Simulation summary

crystal & space group & case & theory & mean atomic volume [Å³/atom] & experiment \\
\hline
zirconium molybdate (ZrMo$_2$O$_8$) & P$\bar{3}$m1 & - & PBE+D3(BJ) & 16.1 & ZrMo2O8 (C2/c): volume = 13.00 Å³/atom (diffraction) \\
zinc bismuth tin oxide (ZnBi$_2$SnO$_6$) & Cm & - & DFT-PBE & 15.0 & - \\
molybdenum aluminum nitride (MoAlN$_2$) & P3m1 & - & rSCAN & 11.1 & - \\
HFeO$_2$ & P$\bar{1}$ & at 4 GPa & revTPSS & 8.7 & HFeO2 (Cmc21) at ambient pressure: volume = 9.32 Å³/atom (diffraction) \\
lithium strontium nitride (Li$_4$SrN$_2$) & I4$_1$/amd & -0.5% biaxial strain in the (001) plane & PET-MAD-S 1.6+D3(BJ) (machine-learned potential) & 13.4 & - \\
SnSiO4 & C2 & -0.75% uniaxial strain along [010] & MACE-MPA-0 (machine-learned potential) & 18.7 & - \\
Ba2ZrTiO6 & P4/mmm & +1% uniaxial strain along [110] & PET-MAD-S 1.6 (machine-learned potential) & 13.8 & - \\
Cu$_3$S$_2$Se & P$\bar{6}$m2 & - & DFT-PBEsol & 17.4 & - \\
NaCl-type tin selenide & - & -1% biaxial strain in the (001) plane & DFT-r2SCAN & 26.6 & unstrained SnSe (Fm-3m): volume = 27.27 Å³/atom (diffraction) \\
hafnium niobium vanadium carbide (HfNb$_2$VC$_4$) & R3m & +0.5% biaxial strain in the (0001) plane & rev-vdW-DF2 & 11.1 & - \\
SnSi$_5$C$_6$ & P3m1 & -4.5% uniaxial strain along [0001] & SevenNet-l3i5 (machine-learned potential) & 11.1 & - \\
wurtzite magnesium oxide & P6$_3$mc & - & DFT-PBE & 12.4 & MgO (Fm-3m): volume = 9.33 Å³/atom (298 K, diffraction) \\